First-principles data

| crystal | space group | system | experimental value | theory | remark | result |
|---|---|---|---|---|---|---|
| Ti2CSi | P21/m, no. 11 | - | - | PBE | - | E_form -0.73 eV per atom |
| BaBiO2Cl(100) | Cmcm, no. 63 | 11.6 Å thick | - | PBE | doubtful: it includes the strain energy of another functional's geometry | specific surface energy 0.79 J m⁻² |
| SnPbS2(110) | P4/mmm, no. 123 | 5.8 Å thick | - | PBEsol | - | specific surface energy 0.13 J m⁻² |
| CdYO2Br | P21/m, no. 11 | - | - | MACE-MPA-0 (machine-learned potential) | - | incompressibility 45 GPa |
| MgZnO2 | R-3m, no. 166 | neutral Zn vacancy defect, 28 atoms/cell | - | mBJ | - | net spin magnetization integrated over the cell 2 μB; largest single-site spin moment (m_max) 0.237 μB |
| Al5P3As2 | Cm, no. 8 | - | - | PBEsol | - | a-axis lattice constant 6.803 angstrom; unit-cell parameter b 3.928 angstrom; c lattice constant 16.20 angstrom |
| CoNiSi | F-43m | (110) surface, 3.8 Å film | - | PBEsol | - | magnetic moment 0.46 Bohr magnetons per atom |
| VO2 (vanadium(IV) oxide) | - | (001)-oriented slab, thickness t ≈ 7 Å | - | revPBE | - | magnetic moment 0.20 Bohr magnetons per atom |
| K5Cl3Br2 | C2/m, no. 12 | - | - | HSE06@PBE | - | calculated largest spacing between adjacent energy levels near the Fermi level 5.667 eV; calculated gap between the highest occupied and lowest unoccupied levels 5.667 eV |
| RuNiSi2 | Pmn21, no. 31 | - | - | MACE-MPA-0 (machine-learned potential) | - | mean atomic volume 13.1 Å³ per atom |
| WTe2 | - | sheet, under -0.75% of biaxial strain in its plane | - | WC | - | calculated largest spacing between adjacent energy levels near the Fermi level 1.130 eV; calculated gap between the highest occupied and lowest unoccupied levels 1.130 eV |
| chalcopyrite CGSe(110) | - | 9.9 Å thick | - | PBEsol | - | ionization potential 5.20 eV |
| CoPtGeSi | P21, no. 4 | - | - | optB86b-vdW | - | density of states within about 0.2 eV of the Fermi energy 0.545 states/eV per atom |
| ScCu2InO4 | C2/m | (010) surface, 8.1 Å film | - | HSEsol | - | calculated minimum direct energy gap 1.960 eV |
| NaCl-type sodium iodide(110) | - | 9.1 Å thick | bulk NaI (Fm-3m): band gap = 5.9 eV (at an uncertain temperature) | HSE06 | - | calculated band gap 4.28 eV |
| RbAuSe | Cmcm, no. 63 | neutral Rb vacancy defect, (001)-oriented, in-plane biaxial strain of +1.5%, supercell size 24 atoms | - | HSE06 | doubtful | net spin magnetization integrated over the cell 0.044 μB; largest single-site spin moment (m_max) 0.010 μB |